First-principles data

LiFe6SnGe3 (R3m) (-2.4% biaxial strain in the (0001) plane) was studied in PBEsol, where its unit cell dimension a equals 4.932 Å, its lattice parameter c equals 19.85 Å, its crystallographic density Dx equals 8.087 g cm⁻³, its mean nearest-neighbour distance equals 2.432 Å, its distance from iron to the closest atom in its first coordination shell equals 2.400 Å and its distance from Fe to its farthest first-shell neighbor equals 3.073 Å.
Within PBE, Al1 Cu1 (Pm-3m) (pressurized to 8 GPa) is found to have a volume per atom of 12.6 Å³/atom. When Al1 Cu1 (C2/m) at ambient pressure is measured, the volume is 14.03 Å³/atom (diffraction).
Within r²SCAN, ordered W0.375Mo0.625N (P-3m1) ((0001) in-plane biaxial strain of -3%) is found to have a relative change in the (0001) interplanar spacing of 1.657 %.
Within PET-OMat-S (machine-learned potential), Co3 Ge2 Ni5 Si2 (P3m1) is found to have a B0 of 197 GPa.
Within PET-OMat-S (machine-learned potential), Co1 Cu1 Mn2 Sb2 (R3m) is found to have a softest optical mode frequency at q = 0 (negative if unstable) of 82.48 cm⁻¹.
Within r²SCAN, Co1 Mn1 Sb4 (P2/m) is found to have a total density of states (TDOS) at EF of 0.339 states/eV per atom, a spin polarization P close to the Fermi level of -47.41 % and a largest single-site spin moment (m_max) of 2.731 μB.
ordered Hf0.8Ti0.2N (I4/mmm) ((001) in-plane biaxial strain of -0.5%) was studied in r²SCAN, where its DOS within ~0.2 eV of EF equals 0.331 states/eV per atom, its ΔE vs. the undeformed cell equals 1.222 meV/atom and its half-trace of the in-plane stress tensor (compression negative) equals -3.492 GPa.
Within PBEsol, a sheet of AgBiCl4 (on the lattice of NaBiCl4) is found to have an electron affinity of 4.67 eV.
Within PBE, ordered In0.5Ga0.5P (P-4m2) (lattice fixed to that of InGaAs2) is found to have a softest optical mode frequency at q = 0 (negative if unstable) of 83.30 cm⁻¹.
Hf1 Si8 Ta1 Ti2 (Pm) was studied in r²SCAN, where its volume per atom equals 14.8 Å³/atom.
Within PBEsol, MgCdZn3Se5 (R3m) (on the lattice of MgCdZn3S5) is found to have a mean nearest-neighbour distance of 2.360 Å and an average of the 4 shortest interatomic distances from the Se site of 2.390 Å.
Al3 Cu3 Ir2 (P-6m2) (pressurized to 6 GPa) was studied in PBE, where its volumetric change equals -3.551 %.